Simulation summary

compound  symmetry  system  functional  remark  result  experiment
InGaN2(11-20) surface  #166  d_slab = 6.3 Å  r2SCAN meta-GGA  -  average distance from each atom to its closest neighbor 2.009 Å; distance between the top and bottom atomic planes of the slab 5.074 Å; separation of the closest pair of atoms 1.921 Å  -
GeSi2N4  P21/m  -  DFT-LDA  doubtful: it includes the strain energy of another functional's geometry  enthalpy of formation -1.21 eV/atom  -
Cd8ZnHg3S2Se10  #1  -  PET-OMat-S+D3(BJ) (machine-learned potential)  -  polycrystalline transverse sound velocity 1.552 km s⁻¹; θD^el 172.0 K  -
PbSnS2  #11  freestanding sheet, 2-layer-thick film  rev-vdW-DF2  doubtful  electron band mass 1.45 m_e  -
AlGa3H12  R-3m  -  DFT (PBEsol)  -  static dielectric constant κ 17.4  -
ilmenite cadmium titanate  -  -  WC  -  calculated band gap Eg 2.98 eV  CdTiO3 (R-3): band gap = 4.0 eV (film, 151.04 nm, UV-Vis transmission)
LiAg2Br3(010) surface  #65  d_slab = 8.4 Å  HSE06 hybrid DFT  -  calculated band gap Eg 2.29 eV  -
La3YO6  P3m1  (11-20) surface, 5.8 Å film  DFT (PBEsol)  -  electron affinity χ 1.27 eV  -
ThAgPO  #129  neutral F_i, simulation box of 32 atoms  r2SCAN meta-GGA  -  displacement d_max of the most displaced host atom 0.184 Å  -
TaSeTe  #160  freestanding sheet, 2-layer-thick film  DFT (PBEsol)  doubtful  workfunction 5.29 eV  -
diamond cubic silicon(110) surface  -  H-terminated 7.7 Å slab  revTPSS  -  ionization energy 4.83 eV  -
Mg2Zn3S5  #160  In_Mg (site 2 of 2), 1 in every 8 substituted  AM05  doubtful: it includes the strain energy of another functional's geometry  energy of substitution 2.81 eV  -
TiSi3O8  #21  -  rigid-ion Morse (force field)  doubtful: it relaxed to a cell whose proportions differ from the given one's by over 8%  volume 9.6 A^3/atom  -
SnGe3(11-20) surface  #160  H-terminated 8.5 Å slab  DFT-LDA  -  ionization energy 4.63 eV  -
zinc-blende ZnS  F-43m  (110) surface, 11.6 Å film  DFT (PBE)  -  E_surf 0.42 J/m^2  -
Zn2SeTe  #156  neutral Va_Zn (next to 1 Se and 3 Te), simulation box of 36 atoms  DFT-LDA  -  total spin moment ms of the cell 0.000 μB; max. atomic spin moment ms 0.000 μB  -
ZrGeO4  I41/a  (001) surface, 5.3 Å film  DFT (PBEsol)  -  electron affinity χ 3.82 eV  -
K3P (potassium phosphide)  #194  neutral Va_K (9-fold site), simulation box of 24 atoms  SCAN  doubtful  total spin moment ms of the cell 1 μB  -
NbSnS4  #164  Sb_S (next to 3 Nb), 6.25% Sb substitution  LAK  -  mean density of states in a window of roughly ±0.4 eV centred on EF 0.275 states/eV per atom  -
FeCoPtNi  #10  -  SevenNet-l3i5 (machine-learned potential)  -  enthalpy of formation -0.06 eV/atom  -
m-zirconia(001) surface  -  d_slab = 10.6 Å  DFT (PBE)  -  E_surf 1.22 J/m^2  ZrO2 (monoclinic, P21/c): mean surface energy = 3.4 J/m² (surface enthalpy, anhydrous surface, averaged over facets, calorimetry on nanoparticles)
Ge2Sb4Se3Te5  -  freestanding sheet  HSE06@PBE  doubtful  electron affinity χ 4.87 eV  -
CoFe(010) surface  #65  d_slab = 4.0 Å  DFT (PBEsol)  -  workfunction 4.98 eV  -
orthorhombic iridium monosilicide(001) surface  -  d_slab = 12.6 Å  WC  -  calculated band gap Eg 0.00 eV  -
Cd6Se2STe3  #157  -  PET-OMat-S (machine-learned potential)  -  enthalpy of formation -0.52 eV/atom  -
Co (cobalt)  #225  (111) slab, d_slab = 16.0 Å  CHGNet 0.3.0 (machine-learned potential)  -  E_surf 1.34 J/m^2  Co (Fm-3m): mean surface energy = 1.95 J/m² (solid-vapour, near melting point)
Li2MgCd(110) surface  #225  d_slab = 11.8 Å  PET-MAD-S 1.6 (machine-learned potential)  -  E_surf 0.71 J/m^2  -
KAlF4 (potassium tetrafluoroaluminate)  -  (100)-cut slab, ~7 Å thick, indexed on the ordered crystal's axes, outermost F replaced by Br  DFT (PBE)  -  calculated band gap Eg 4.43 eV  -
NbWO4(010) surface  #65  d_slab = 7.0 Å  DFT-LDA  -  workfunction 5.52 eV  -
RuRhCoAl3(010) surface  #38  d_slab = 6.2 Å  MACE-MPA-0 (machine-learned potential)  -  E_surf 2.17 J/m^2  -
CuAl3  R-3m  (010) surface, 8.4 Å film  DFT (PBEsol)  -  average distance from each atom to its closest neighbor 2.573 Å; distance between the top and bottom atomic planes of the slab 6.879 Å; separation of the closest pair of atoms 2.447 Å  -
ZrWAlC  P-6m2  neutral Zr vacancy, 32-atom cell  r2SCAN meta-GGA  -  mean density of states in a window of roughly ±0.4 eV centred on EF 0.505 states/eV per atom  -